Calculated properties

## ordered Hf0.75Zr0.25N (space group #15)
PBEsol results
volume per atom: 11.4 Å³/atom

## Y3Au2Al (space group #123)
HSE06 results
volume per atom: 23.4 Å³/atom

## Co3NiSe2S6 (space group #12)
rVV10 results
volume per atom: 16.7 Å³/atom

## LaTaGe (space group #129)
PBEsol results
volume per atom: 22.5 Å³/atom

## ordered Zr0.5Ti0.5Sb (space group #4)
PET-OMat-S (machine-learned potential) results
volume per atom: 21.5 Å³/atom

## Mg2Pd2Ag9Au3 (space group #38)
EAM (force field) results
volume per atom: 17.1 Å³/atom

## ordered K0.5Rb1.5CdCl2Br2 (space group #38)
HSE06 results
volume per atom: 33.7 Å³/atom

## Ba2YNbO6 (space group Fm-3m)
r²SCAN results
volume per atom: 15.1 Å³/atom
expt.: volume = 14.99 Å³/atom (diffraction)

## ordered Sn0.5Si1.5GeC (space group #42)
r²SCAN results
volume per atom: 16.4 Å³/atom

## Ir4Al (space group #87)
optPBE-vdW results
volume per atom: 14.6 Å³/atom

## Cd2SnSe3S (space group Cm)
HSE06 results
volume per atom: 29.6 Å³/atom

## Fe3Ni2 (space group Pmna)
r²SCAN results
volume per atom: 11.4 Å³/atom

## TiCoNi2Si2 (space group #11)
r²SCAN results
volume per atom: 11.8 Å³/atom

## RhNiCuGa (space group #216)
MACE-MPA-0 (machine-learned potential) results
volume per atom: 12.7 Å³/atom

## ordered Zr1.5Ti0.5Ta3Si4 (space group #1)
MACE-MPA-0 (machine-learned potential) results
volume per atom: 16.6 Å³/atom

## Y3Ge2 (space group #127)
PET-OMat-S (machine-learned potential) results
volume per atom: 24.6 Å³/atom

## Rb2CaZn2S4 (space group #12)
HSE06 results
volume per atom: 25.5 Å³/atom

## ordered Cd0.4Zn0.6S (space group #8)
Stillinger-Weber (force field) results
volume per atom: 21.7 Å³/atom

## ScVO4 (space group P2/c)
PET-OMat-S (machine-learned potential) results
volume per atom: 10.9 Å³/atom
expt.: ScVO4 (I41/amd): volume = 11.72 Å³/atom (diffraction)

## η-Mn3N2 (space group #139)
PBEsol results
remark: not the ground state
volume per atom: 9.2 Å³/atom

## Ti6C3N2 (space group #12)
GFN1-xTB (tight binding) results
volume per atom: 10.4 Å³/atom

## Ni2Pd4AgBi (space group #123)
HSE06 results
volume per atom: 15.7 Å³/atom

## FrAgS (space group Cmcm)
r²SCAN results
volume per atom: 35.6 Å³/atom

## NbWMoSe6 (space group #8)
r²SCAN+D3(BJ) results
volume per atom: 20.8 Å³/atom

## Pb3SnS4 (space group #12)
PBEsol results
volume per atom: 25.1 Å³/atom

## ordered Cd0.5Zn0.5S0.75Se0.25 (space group #8)
Stillinger-Weber (force field) results
volume per atom: 23.0 Å³/atom

## Ru2IrCo4 (space group #160)
MACE-MPA-0 (machine-learned potential) results
volume per atom: 12.6 Å³/atom

## SrMg2Rh (space group #160)
PBEsol results
volume per atom: 25.1 Å³/atom

## ordered MoAs0.5P0.5 (space group #26)
WC results
volume per atom: 15.2 Å³/atom

## Cd5S3Te2 (space group Imm2)
Stillinger-Weber (force field) results
volume per atom: 28.2 Å³/atom

## OsAl2B2 (space group #127)
r²SCAN results
volume per atom: 10.4 Å³/atom

## Na4Lu4SeS7 (space group R3m)
PBEsol results
volume per atom: 21.5 Å³/atom